Compound	Space group	System	Theory	Remark	Result	observed
AlGa2P2As	Imm2	-	HSE06@PBE	-	calculated smallest direct gap 2.209 eV	-
ordered In0.75Ga0.25Se	-	two-dimensional crystal, +4% biaxial strain in its plane	DFT-PBEsol	-	energy relative to the unstrained cell 22.23 meV/atom; mean in-plane stress, positive in tension 2.484 N/m	-
Nb2C (niobium subcarbide)	Pnma	+2.25% biaxial strain in the (001) plane	DFT-PBEsol	-	longest distance from C to its first shell of neighbours 2.246 Å; strain normal to the (001) plane -1.523 %	-
FePSe3	R-3	-	PBE+D3(BJ)	doubtful	lattice constant a 6.160 Å; lattice constant c 17.05 Å; density 5.757 g/cm³; mean distance to the nearest neighbour 2.310 Å; shortest distance from Fe to its first shell of neighbours 2.381 Å; longest distance from Fe to its first shell of neighbours 2.396 Å	-
InN (indium(III) nitride)	P-6m2	started as P-6m2	GFN1-xTB (tight binding)	doubtful: it relaxed to a cell whose proportions differ from the given one's by over 8%	volume 16.8 Å³ per atom	InN (P63mc): volume 15.39 Å³/atom (diffraction)
BiSbSe2Te	R3m	-	DFT (LDA)	-	bulk modulus 47 GPa	BiSbSe2Te (alloy, R-3m): bulk modulus 46.5 GPa (high-pressure X-ray diffraction)
CsAuBr2Cl	Cm	at 0.5 GPa	DFT-PBEsol	-	longest distance from Cl to its first shell of neighbours 2.365 Å; change in volume -2.674 %	-
wurtzite aluminum antimonide	P63mc	-	PBE+D3	-	hole mass (harmonic mean over directions) 0.224 m_e	AlSb (F-43m): hole mass 0.4 m_e (mean value)
NaGaSeTe	P4mm	-	optB86b-vdW	doubtful: it includes the strain energy of another functional's geometry	energy of formation -0.37 eV per atom	-
TaSbV2O10	P4	+0.8% biaxial strain in the (001) plane	RPBE	-	mean electron mass 1.23 electron masses	-
YTe (yttrium monotelluride)	F-43m	-	revPBE	-	density of states within about 0.2 eV of the Fermi level 0.711 states/eV per atom; mean Fermi velocity 4.430 10⁵ m/s; energy relative to the P-6m2 structure 365.2 meV/atom	-
W2TeO9	P4/mmm	-1% biaxial strain in the (001) plane	PET-OMAD-S (machine-learned potential)	-	energy relative to the unstrained cell 5.134 meV/atom; mean in-plane stress, positive in tension -6.000 GPa	-
Zr2Ti2VN5	R-3m	-	SevenNet-0 (machine-learned potential)	-	bulk modulus 224 GPa	-
Y2Ni3PCl	R3m	+2% uniaxial strain along [0001]	DFT-PBE	-	lattice constant a 5.289 Å; lattice constant c 15.34 Å; density 5.634 g/cm³; mean distance to the nearest neighbour 2.396 Å; shortest distance from Y to its first shell of neighbours 2.712 Å; longest distance from Y to its first shell of neighbours 3.178 Å	-
AgCuPdIn	F-43m	-	PET-MAD-S 1.6 (machine-learned potential)	-	elastic constant C11 111.4 GPa; elastic constant C12 112.8 GPa; elastic constant C44 53.47 GPa	-
In6P2As3Sb	P3m1	+2% biaxial strain in the (0001) plane	PET-OMAD-S (machine-learned potential)	-	volume 23.0 Å³ per atom	-
MoCu5	P6322	-	DFT (LDA)	-	calculated band gap 0.00 eV	-
LaYTaNbO8	P2	+1.5% biaxial strain in the (001) plane	DFT-PBE	-	hole mass (harmonic mean over directions) 1.868 m_e; energy relative to the unstrained cell 3.864 meV/atom; mean in-plane stress, positive in tension 3.046 GPa	-
olivine LFP	-	-	HSE03	not the ground state	net moment 0.57 μB per atom	saturation moment per atom 0.6286 μB (orthorhombic olivine, single crystal, in a saturating field, 5 K, pulsed-field magnetization)
Li6MnO4	P63mc	-	PET-OMat-S (machine-learned potential)	-	lowest optical phonon at the zone centre (negative if imaginary) -172.1 cm⁻¹	-
GaP (gallium(III) phosphide)	-	-1% biaxial strain in the (001) plane	r²SCAN+D4	-	energy relative to the unstrained cell 1.933 meV/atom; mean in-plane stress, positive in tension -1.572 GPa	-
KYF4 (potassium yttrium tetrafluoride)	R-3m	-	DFT-PBEsol	-	elastic constant C33 72.78 GPa; elastic constant C44 27.96 GPa; Poisson's ratio (Hill average) 0.271; longitudinal speed of sound in a polycrystal 5.105 km/s; transverse speed of sound in a polycrystal 2.864 km/s; elastic Debye temperature 379.2 K	-
MgLa3	Pm-3m	-	DFT-r2SCAN	-	energy of formation -0.04 eV per atom	-
YGaSn	P-62m	-	SevenNet-l3i5 (machine-learned potential)	-	volume 23.7 Å³ per atom	-
InAlAsBi	R3m	-	SevenNet-l3i5 (machine-learned potential)	-	energy of formation -0.10 eV per atom	-
CdMnO2	C2/m	+0.8% uniaxial strain along [100]	DFT-PBE	-	net moment 0.00 μB per atom	-
Ag3AsSe3	R3c	+0.75% biaxial strain in the (0001) plane	PBE+D3(BJ)	doubtful: the k-points may have missed a band edge, or a crossing of bands	calculated band gap 0.57 eV	-
TlGaTe2 (thallium gallium telluride)	-	two-dimensional crystal, +1.5% uniaxial strain in its plane, at right angles to a shortest lattice vector, other dimensions held	PET-OMat-S+D3(BJ) (machine-learned potential)	-	energy relative to the unstrained cell 1.192 meV/atom; uniaxial stress, positive in tension 0.639 N/m	-
TiHfCSi	R3m	at 6 GPa	PW91	-	volume 14.0 Å³ per atom	-
WMoAl10	P312	at 16 GPa	PW91	-	density of states within about 0.4 eV of the Fermi level 0.164 states/eV per atom	-
CoNi3Al4	P4/mmm	-0.75% biaxial strain in the (001) plane	EAM (force field)	-	volume 13.3 Å³ per atom	-
Ta4Ti3C7	Cm	-2% biaxial strain in the (001) plane	DFT-PBEsol	doubtful	energy relative to the unstrained cell 18.92 meV/atom	-